Calculated properties

HSE predicts that C22H16F6O2S2 (space group P-1) has a calculated lowest direct bandgap of 3.10 eV and a calculated E_gap with SO coupling of 3.09 eV.
HSE gives cadmium tetrabromoaluminate (space group C2/m) a calculated lowest direct bandgap of 4.35 eV and a calculated E_gap with SO coupling of 4.31 eV.
HSE gives Na3RuCl7 (space group Cm) a calculated lowest direct bandgap of 1.84 eV.
HSE gives RbNaMo3O10 (space group Pnma) a calculated lowest direct bandgap of 4.46 eV and a calculated E_gap with SO coupling of 4.28 eV.
HSE gives AgIn2S3Cl (space group R-3m) a calculated lowest direct bandgap of 1.94 eV and a calculated E_gap with SO coupling of 1.90 eV.
r²SCAN predicts that Sr2ZrF8 (space group I-42m) has a calculated lowest direct bandgap of 7.38 eV.
HSE predicts that pyrite-type manganese ditelluride (space group Pa-3) has a calculated lowest direct bandgap of 0.67 eV.
HSE predicts that CICl2F3 (space group Cmce) has a calculated lowest direct bandgap of 3.31 eV, a calculated E_gap with SO coupling of 3.30 eV and a calculated direct band gap with SOC of 3.30 eV.
HSE gives Yb3P6O6N8 (space group P-3) a calculated lowest direct bandgap of 3.17 eV, a calculated E_gap with SO coupling of 2.51 eV and a calculated direct band gap with SOC of 2.51 eV.
HSE predicts that Rb2MnP2S6 (space group P21/c) has a calculated lowest direct bandgap of 3.44 eV.
HSE predicts that La3DyO6 (space group R-3) (remark: 4f levels left out) has a calculated lowest direct bandgap of 5.34 eV.
HSE predicts that Dy3(SeO3)4F (space group P63mc) (remark: 4f levels left out) has a calculated lowest direct bandgap of 5.49 eV.
HSE predicts that Cs3VCl6 (space group P21/c) has a calculated lowest direct bandgap of 3.15 eV.
HSE predicts that K2MnHf3S8 (space group R3m) has a calculated lowest direct bandgap of 1.85 eV and a calculated E_gap with SO coupling of 1.81 eV.
GW (G0W0@r2SCAN) gives columbite-type zinc metavanadate a calculated lowest direct bandgap of 3.45 eV, a quasiparticle residue at the top of the valence band of 0.71, a quasiparticle weight at the conduction band minimum of 0.71, a calculated E_gap with SO coupling of 3.43 eV and a calculated direct band gap with SOC of 3.45 eV. When ZnV2O6 (C2/m) is measured, the smallest direct gap is 2.6 eV (powder, diffuse reflectance) and the band gap is 2.09 eV (powder, diffuse reflectance).
HSE predicts that Yb3Co2H12 (space group P-3m1) has a calculated lowest direct bandgap of 1.29 eV.
HSE predicts that arsenic pentachloride (space group Pmmn) has a calculated lowest direct bandgap of 2.58 eV and a calculated E_gap with SO coupling of 2.56 eV.
HSE gives KGdSeS (space group R3m) a calculated lowest direct bandgap of 2.91 eV.
HSE predicts that CsTi2Br7 (space group P21/m) has a calculated lowest direct bandgap of 2.72 eV.
HSE predicts that Ni2TiO4 (space group Fd-3m) has a calculated lowest direct bandgap of 4.76 eV.
HSE predicts that HgCdCl2 (space group R-3m) has a calculated lowest direct bandgap of 2.92 eV, a calculated E_gap with SO coupling of 1.74 eV and a calculated direct band gap with SOC of 2.85 eV.
HSE gives Sm2HfS5 (space group Pnma) (remark: 4f levels left out) a calculated lowest direct bandgap of 1.86 eV, a calculated E_gap with SO coupling of 1.82 eV and a calculated direct band gap with SOC of 1.82 eV.
HSE gives Li2PaSe3 (space group Immm) a calculated lowest direct bandgap of 2.01 eV.
r2SCAN+rVV10 predicts that PbCdIn2Br6 (space group P4mm) has a calculated lowest direct bandgap of 2.94 eV and a calculated E_gap with SO coupling of 2.20 eV.